Simulation summary

Calculations on orthorhombic Cd4HgTe5 (Imm2) with DFT-LDA yield a computed energy gap of 0.43 eV. As measured, Cd4HgTe5 (alloy, F-43m) has a band gap of 1.05 eV (300 K, optical transmission).
With GGA-PBE, we obtain for orthorhombic B3P2Sb (Imm2) a computed smallest valence-to-conduction band gap at the same k-point of 0.792 eV.
With SevenNet-l3i5+D3(BJ) (machine-learned potential), we obtain for rhombohedral W4SeS7 (R3m) ((0001) in-plane biaxial strain of -0.5%) an E_strain of 0.732 meV per atom and a mean in-plane normal stress in the tension-positive convention of -1.362 GPa.
With r2SCAN+rVV10, we obtain for monoclinic BiVSe4 (P2/m) an average DOS within approximately ±0.2 eV of the Fermi level of 0.578 states/eV per atom, a DOS spin polarization near EF of 37.88 % and a max. atomic spin moment ms of 1.219 μB.
Calculations on rhombohedral CsBe2BO3F2 (R32) with GLLB-SC yield a me* of 0.55 m₀.
Calculations on hexagonal Ga2AlP3 (P63mc) with PET-MAD-S 1.6+D3(BJ) (machine-learned potential) yield a cell volume per atom of 20.1 Å³/atom.
With SevenNet-l3i5+D3(BJ) (machine-learned potential), we obtain for MgTiS3 (P4mm) a formation energy from the elements of -1.11 eV/atom.
With SevenNet-l3i5 (machine-learned potential), we obtain for rhombohedral Hf2Cr3CN4 (R-3m) a cell volume per atom of 10.2 Å³/atom.
Calculations on Ga2AlAsSb2 (P3m1) with SevenNet-l3i5 (machine-learned potential) yield a formation energy from the elements of -0.20 eV/atom.
With EAM (force field), we obtain for trigonal Co4Cu3Al7 (P3m1) (remark: doubtful: it relaxed to a cell whose proportions differ from the given one's by over 8%; without LO-TO splitting) a top zone-centre optical mode of 308 cm^-1.
With GGA-PBE, we obtain for orthorhombic Sc3Ru2CoGe3 (Amm2) a unit cell dimension a of 3.605 Å, a lattice parameter b of 11.92 Å and a lattice parameter c of 6.739 Å.
With rigid-ion Morse (force field), we obtain for tetragonal BaAl2SnO6 (P4/mmm) an elastic stiffness constant C11 of 207.0 GPa, an elastic stiffness constant C12 of 226.2 GPa, an elastic stiffness constant C13 of 134.1 GPa, an elastic stiffness constant C33 of 304.0 GPa and an elastic stiffness constant C44 of 89.26 GPa.
With r2SCAN meta-GGA, we obtain for trigonal CoAu2InBi (P3m1) (remark: doubtful: it includes the strain energy of another functional's geometry) a formation energy from the elements of 0.14 eV/atom.
Calculations on orthorhombic Cu6STe5 (Pmm2) (biaxially strained by +1.5% in the (001) plane, cell otherwise fixed) with PBE+D3(BJ) yield an average DOS within approximately ±0.4 eV of the Fermi level of 0.511 states/eV per atom, an E_strain of 3.186 meV per atom and a mean in-plane normal stress in the tension-positive convention of 1.585 GPa.
With r2SCAN meta-GGA, we obtain for stannite Cu2MnSnS4 (I-42m) a magnetic moment per atom of 0.62 Bohr magnetons per atom. When it is measured, the saturation moment per atom is 0.5875 μB (in a saturating field, 1.4 K, vibrating-sample magnetometry).
With GGA-PBEsol, we obtain for rhombohedral Co3NiSi4 (R3) (biaxially strained by -3% in the (0001) plane, cell otherwise fixed) an average DOS within approximately ±0.2 eV of the Fermi level of 0.379 states/eV per atom and a mean in-plane normal stress in the tension-positive convention of -19.57 GPa.
Calculations on tetragonal AgBiO2 (P4mm) with GGA-PBEsol (remark: doubtful) yield a lattice parameter c of 3.660 Å.
Calculations on Au4PO4I (C2/m) with r2SCAN meta-GGA yield a computed energy gap of 0.00 eV.
Calculations on orthorhombic In2GaSb3 (Cmc21) with GGA-PBE yield a formation energy from the elements of -0.12 eV/atom.
Calculations on tetragonal Ti3Ta2Al11 (P4mm) with GGA-PBE yield a computed energy gap of 0.00 eV.
With HSE06 hybrid DFT, we obtain for TiSi2O6 (C2) a computed energy gap of 5.85 eV.
With PBE+D3(BJ), we obtain for trigonal In2Ga2SSe3 (P3m1) ((0001) in-plane biaxial strain of +1%) a cell volume per atom of 26.4 Å³/atom.
With r2SCAN meta-GGA, we obtain for monoclinic Ta4Nb2N3 (Cm) ((001) in-plane biaxial strain of -1%) a unit cell dimension a of 5.253 Å, a lattice parameter b of 9.073 Å, a lattice parameter c of 4.998 Å, a density of 13.27 g/cm³, an average nearest-neighbor distance ⟨dNN⟩ of 2.144 Å and a minimum first-shell coordination distance d_min of Ta of 2.135 Å.
Calculations on B19 MoPt with GGA-PBE (remark: doubtful: it includes the strain energy of another functional's geometry) yield a formation energy from the elements of -0.32 eV/atom.